## Al$_{3}$As$_{2}$P [P3m1], uniaxial strain ε = +2% along [1$\bar{1}$00]
DSH results
computed E$_{gap}$: 2.1 eV

## IrSn$_{2}$ [I4/mcm], constrained to the CoSn$_{2}$ lattice
HSEsol+SOC results
computed E$_{gap}$: 0.0 eV
observed: unstrained IrSn2 (Fm-3m): band gap = 0 eV (a metal, no gap)

## In4GaP4As [I-4m2], at 1 GPa
DSH results
computed E$_{gap}$: 1.4 eV

## n = 2 Ruddlesden–Popper O$_{7}$Sr$_{3}$Ti$_{2}$, +0.75% shear deformation between [100] and [001]
optB88-vdW results
computed E$_{gap}$: 2.0 eV
observed: unstrained O7Sr3Ti2 (I4/mmm): band gap = 3.44 eV (powder, 295 K, diffuse reflectance)

## two-layer pseudowollastonite (CaSiO3) [C2/c]
r2SCAN+D3(BJ)-ATM results
computed E$_{gap}$: 5.5 eV

## Ag$_{4}$NiRh [I422]
HSE12s results
computed E$_{gap}$: 0.0 eV

## Al$_{5}$AsBi$_{2}$Se$_{3}$ [Pmm2]
HSE06 results
computed E$_{gap}$: 1.1 eV

## At$_{3}$Ba$_{4}$ClH$_{4}$ [I4mm]
PBEsol results
computed E$_{gap}$: 2.7 eV

## MgO, +2% strain along [001], no Poisson relaxation
HSE06 results
computed E$_{gap}$: 6.3 eV
observed: unstrained MgO (Fm-3m): band gap = 7.6 eV

## Mg$_{3}$O$_{5}$Zn$_{2}$ [C2/m], +1.5% biaxial (010) strain at constant perpendicular cell length
HSE06 results
computed E$_{gap}$: 4.2 eV

## S$_{5}$SeSn$_{7}$Te [R3m], constrained to the Pb$_{7}$S$_{5}$SeTe lattice
HSE06 results
computed E$_{gap}$: 0.5 eV

## Nb$_{2}$SSeTi$_{2}$ [Imma]
BEEF-vdW results
computed E$_{gap}$: 0.0 eV

## Al8NP7 [P-4m2], at 3 GPa
HSE06 results
computed E$_{gap}$: 1.6 eV

## S$_{2}$Se$_{4}$TiZr$_{2}$ [C2/m], +0.75% (010) biaxial strain
HSE06+D3(BJ) results
computed E$_{gap}$: 0.9 eV

## C$_{4}$CaN$_{4}$S$_{4}$Sn [C2]
DSH results
computed E$_{gap}$: 4.4 eV

## scheelite-type HfO$_{4}$Si, +2.4% biaxial (110) strain at constant perpendicular cell length
LDA results
computed E$_{gap}$: 4.6 eV
observed: unstrained HfO4Si (amorphous): band gap = 6.0 eV

## GaLa$_{2}$Rh [P4/mmm]
HSE06 results
computed E$_{gap}$: 0.0 eV

## AlCLuO [P6$_{3}$mc], constrained to the ScAlCO lattice
vdW-DF2 results
computed E$_{gap}$: 1.4 eV

## C$_{2}$Ti$_{3}$ [R$\bar{3}$m]
HISS+SOC results
computed E$_{gap}$: 0.0 eV

## tI16-B$_{2}$CO
evGW0@r2SCAN results
computed E$_{gap}$: 4.7 eV

## AsGaInSb [I2$_{1}$2$_{1}$2$_{1}$]
HISS results
computed E$_{gap}$: 0.6 eV

## Al$_{4}$As$_{3}$In$_{3}$P$_{4}$ [R3m], external pressure of 1 GPa
r2SCAN+D4 results
computed E$_{gap}$: 1.2 eV

## α-Ga$_{2}$O$_{3}$ [R$\bar{3}$c], uniaxial strain ε = +1.5% along [1$\bar{1}$00]
HSE06 results
computed E$_{gap}$: 4.5 eV
observed: unstrained Ga2O3 (α, corundum, R-3c): band gap = 5.1 eV

## TaNiGa [F-43m]
optB88-vdW results
computed E$_{gap}$: 0.2 eV

## Si$_{9}$Sn [Imm2]
HSE06 results
remark: doubtful
computed E$_{gap}$: 0.7 eV

## AgK$_{2}$Sb [Cmcm]
HSE06 results
computed E$_{gap}$: 1.7 eV

## C$_{4}$Ge$_{7}$Sn [P3m1]
PBEsol results
computed E$_{gap}$: 0.0 eV

## WC-type TeZr, uniaxial strain ε = +1.5% along [11$\bar{2}$0]
HSE06 results
computed E$_{gap}$: 0.0 eV

## MoV$_{6}$ [R$\bar{3}$], -1.5% (0001) biaxial strain
LDA results
computed E$_{gap}$: 0.0 eV

## K2MgZnSTe2 [Cm]
DD-r2SCANH results
computed E$_{gap}$: 3.8 eV

## AgCu [Pmma]
HSEsol+SOC results
computed E$_{gap}$: 0.0 eV

## MgLaAg2Hg2 [P-3m1]
AM05 results
computed E$_{gap}$: 0.0 eV